Calculations on SiAs2S5 in C2 with DFT-r2SCAN yield a V/N of 30.1 Å^3/atom.
With DFT-r2SCAN, we obtain for Sr4CrOsTc2O12 in P21 a highest magnetic moment on any atom of 2.22 μ_B, a magnetisation μ_0M of 0.00 T and an energy gain of the FM state over the most stable alternative spin configuration of -309 meV per magnetic atom.
Measurements on LaAuGe (P63mc) find a volume of 23.45 Å³/atom (diffraction). Calculations on LaAuGe in F-43m, #216 with DFT-PBE yield a V/N of 26.4 Å^3/atom.
With DFT-r2SCAN, we obtain for BaAl3 in Cmcm an E_form of -0.26 eV per atom.
With DFT-PBE, we obtain for BaHf(BO3)2 in C2/c, #15 an E_form of -2.86 eV per atom.
Calculations on MnRuOs3 in Cmcm, #63 with DFT-r2SCAN yield an E_form of -0.03 eV per atom.
With DFT-r2SCAN, we obtain for HgMo3Te3 in P63/m, #176 a ρ of 7.32 g/cm3, an E_compound − E_competing phases of 14 meV per atom and an atomisation energy per atom of 3.66 eV per atom.
With DFT-PBE, we obtain for LiPd in Fd-3m a net magnetization of 0.00 μB per atom.
With derived from diffusion Monte Carlo on cohesion (with LDA's fixed nodes, against r2SCAN), we obtain for cubic BaZrO3 in Pm-3m, #221 a decrease in E_coh on going to DMC of 0.00 eV per atom.
When KAgF4 (I4/mcm) is measured, the density is 3.81 g/cm³ (KBrF4 type, powder, X-ray density). With DFT-r2SCAN, we obtain for KAgF4 in I4/mcm, #140 a ρ of 3.75 g/cm3, an E_compound − E_competing phases of -75 meV per atom and an atomisation energy per atom of 3.13 eV per atom.
With r2SCAN+D4 with independent particles and HSE06's gap, at 589 nm, we obtain for TiSbI3Cl4 in P63mc, #186 (gap: HSE06, wavelength: 589, thickness: 500) a refractive index at 589 nm (for photon energies below the direct gap) of 2.38 and a double refraction at 589 nm (if that is longer than the direct-gap wavelength) of 0.199.
Calculations on FeZrCl6 in P312, #149 with r2SCAN+U (remark: the magnetic order is undecided) yield a highest magnetic moment on any atom of 3.62 μ_B, a magnetisation μ_0M of 0.22 T and an energy gain of the FM state over the most stable alternative spin configuration of 0.0 meV per magnetic atom.
Calculations on ThHfN2 in R-3m, #166 with DFT-r2SCAN yield a V/N of 14.1 Å^3/atom.
With DFT-r2SCAN, we obtain for MoCr2Si6 in C222, #21 an E_form of -0.29 eV per atom.
With r2SCAN+rVV10, we obtain for GdPtBi in F-43m, #216 a bulk modulus B_0 of 99 GPa.
With DFT-HSE06, we obtain for FrCaI3 in P63/mmc, #194 a calculated direct band gap of 4.56 eV.
Calculations on KGaGe in P-6m2, #187 with DFT-r2SCAN yield a calculated bandgap of 0.32 eV.
With DFT-HSE06, we obtain for CsHgCl3 in Pmm2, #25 a net magnetization of 0.00 μB per atom.
With DFT-r2SCAN, we obtain for YThFe4Ge2Si2 in P4/mmm a ρ of 7.38 g/cm3, an atomisation energy per atom of 5.08 eV per atom and a density of states at the Fermi level of 0.258 per eV per atom.
Calculations on A15 Ta3Sb with DFT-PBE yield a ρ of 14.84 g/cm3, an E_compound − E_competing phases of -5 meV per atom, an atomisation energy per atom of 6.87 eV per atom and a density of states at the Fermi level of 0.31 per eV per atom.
With r2SCAN+rVV10, we obtain for Be2Al2Se5 in C2, #5 an E_form of -0.97 eV per atom.
With PBEsol+U+V (U and V by linear response), we obtain for O3-NaCrO2 in R-3m, #166 (element: Cr) a PBEsol+U+V band gap of 4.51 eV.
With DFT-r2SCAN, we obtain for Y3Co13B2 in P6/mmm a ρ of 7.60 g/cm3, an E_compound − E_competing phases of 46 meV per atom, an atomisation energy per atom of 4.95 eV per atom and a density of states at the Fermi level of 0.91 per eV per atom.
Measurements on HfSiSe (P4/nmm) find a volume of 18.27 Å³/atom (diffraction). With r2SCAN+rVV10, we obtain for HfSiSe in P4/nmm, #129 a V/N of 18.1 Å^3/atom.
Calculations on Li3AlP2 in P42/mcm, #132 with DFT-HSE06 yield a net magnetization of 0.00 μB per atom.
With DFT-r2SCAN, we obtain for MgZrIn2 in I4/mmm an E_form of -0.28 eV per atom.
Measurements on UO3 (Pm-3m) find a volume of 17.82 Å³/atom (diffraction). Calculations on UO3 in P6322, #182 with DFT-r2SCAN yield a V/N of 14.7 Å^3/atom.
With r2SCAN+U, we obtain for CoVO4 in Cmcm a ρ of 4.52 g/cm3.
When CrTiF5 (C2/c) is measured, the saturation moment per atom is 0.254 μB. Calculations on CrTiF5 in C2/c, #15 with DFT-r2SCAN yield a magnetisation μ_0M of 0.60 T.
In experiments on YB12 (Fm-3m), the density is 3.444 g/cm³ (UB12 type). With DFT-PBE, we obtain for YB12 in Fm-3m, #225 a ρ of 3.45 g/cm3, an E_compound − E_competing phases of -19 meV per atom, an atomisation energy per atom of 6.34 eV per atom and a density of states at the Fermi level of 0.08 per eV per atom.
With DFT-r2SCAN, we obtain for BaLa2ThO6 in P-3m1, #164 a K of 120 GPa, an elastic shear modulus of 47 GPa and a Young's modulus of elasticity of 126 GPa.
Measurements on Ca3Fe2Si3O12 (Ia-3d) find a formation enthalpy of -5778.1 kJ/mol (andradite, 298.15 K). With DFT-r2SCAN, we obtain for Ca3Fe2Si3O12 garnet an E_form of -2.89 eV per atom.